First-principles data

formula  space group  method  result  observed
Al5P2As2Sb  Cm  HSE06  unit cell dimension a 13.34 Å; unit-cell parameter b 4.025 Å; c-axis lattice parameter 9.861 Å; density 3.377 g/cm3; average nearest-neighbor distance 2.426 Å; lattice angle β of the conventional cell 119.5 °  -
BaSr2Mn2Si4O14  C2  HSE06  unit cell dimension a 14.66 Å; unit-cell parameter b 7.784 Å; c-axis lattice parameter 5.169 Å  a = 14.59, b = 7.769, c = 5.141 Å (diffraction structure determination, on the paper's own axes)